First-principles data

Formula	Space group	Case	Method	Remark	Result	experiment
monoclinic Si2W	C2/m, No. 12	-	r²SCAN	-	mean atomic volume 13.4 Å3/atom	Si2W (I4/mmm): volume = 13.48 Å³/atom (diffraction)
Ac2Si2S7	P21/c	-	HSE06	-	theoretical band gap Eg 3.50 eV	-
trigonal Mg2Sn5Te8	P-3m1, No. 164	(01-16) slab	r²SCAN	-	γ_surf 0.19 J/m^2	-
orthorhombic O4SnW	-	-	r²SCAN	-	mass per unit volume 7.36 g cm⁻³; formation energy ΔEcp relative to the most competing phases 2 meV/atom; E_coh 5.79 eV per atom	-
hexagonal C3Ta2W	P63mc, No. 186	(10-12) slab	r²SCAN	-	γ_surf 2.91 J/m^2	-
monoclinic Cr2Fe2O9	C2/c, No. 15	-	r²SCAN+U+rVV10	-	rigidity modulus 10 GPa; E 22 GPa	-
Nd2PdO4	Cmce	-	the study of doping limits (r²SCAN, against HSE06's band edges)	-	p-type doping limit above the VBM 0.65 eV; n-type pinning energy below the CBM -0.43 eV	-
monoclinic Cu4S7Si2Zn	Cc, No. 9	(010) slab, slab: large	the study of adsorption in HSE06 (starting from r²SCAN's structures)	at this coverage	E_ads(H) from HSE06 -0.15 eV	-
triclinic Bi17GdSSe18Te17	P1, No. 1	(001) slab	r²SCAN+rVV10	may be polar	γ_surf 0.37 J/m^2	-
rhombohedral BBe6Cl3F12	R3m, No. 160	(11-20) slab	r²SCAN	perhaps lowered by a distortion	γ_surf 0.58 J/m^2	-
tetragonal Ge4La3Ru4	I4/mmm, No. 139	-	r²SCAN	-	formation energy from the elements -0.74 eV per atom	-
trigonal NiO14Re2WZn2	P-31c, No. 163	-	HSE06	-	theoretical SOC-corrected band gap 2.73 eV	-
InAlN2	Pna21	(100) surface, slab: large	the study of adsorption in HSE06 (starting from r²SCAN's structures)	-	E_ads(H) from HSE06 -1.43 eV	-
trigonal Mg2O9Sc2Ti2	P-3c1, No. 165	-	HSE06	-	mean atomic volume 10.8 Å3/atom	-
monoclinic Mo3O15Te2	Cc, No. 9	-	HSE06	-	theoretical minimum vertical gap between the valence and conduction bands 2.90 eV	-
orthorhombic CsO2Sc4SnTe2	Amm2, No. 38	(001) slab	r²SCAN	-	γ_surf 0.15 J/m^2	-
monoclinic Br2CdCl3Tl3	C2/m, No. 12	(100) slab	r²SCAN+rVV10	-	γ_surf 0.20 J/m^2	-
LaTiS3	Pnma	-	r²SCAN	-	mean atomic volume 20.4 Å3/atom	-
tetragonal AgO	-	-	the study of doping limits (r²SCAN, against HSE06's band edges)	-	p-type doping limit above the VBM 0.26 eV; n-type pinning energy below the CBM -0.58 eV	-
triclinic Cu2O5Si2	P1, No. 1	-	r²SCAN+U+rVV10	-	mass per unit volume 3.42 g cm⁻³	-
cubic BaCo2F6	Fm-3m, No. 225	ion: F, by: vacancy, directions: 3	HSE06 (on a learned potential's structures, which DFT didn't relax again where its forces were small, with any size correction from that potential's own relaxations, and in HSE06's lattice)	-	Em(V_F) for 3D percolation (HSE06) 0.35 eV	-
cubic BaCaMoO6Sr	F-43m, No. 216	-	r²SCAN	-	mass per unit volume 5.27 g cm⁻³; formation energy ΔEcp relative to the most competing phases 37 meV/atom; E_coh 5.76 eV per atom	-
K3AgMg4(AsO4)4·4H2O	P1	-	derived from HSE06, and from the study of self-trapping (r²SCAN, with the carrier's self-interaction removed), with any spin-orbit correction	-	theoretical bandgap with any SOC correction, minus the depth of the hole polaron level 1.86 eV	-
monoclinic Ca8Ni15O40Si	Cm, No. 8	-	r²SCAN+U	-	formation energy from the elements -1.45 eV per atom	-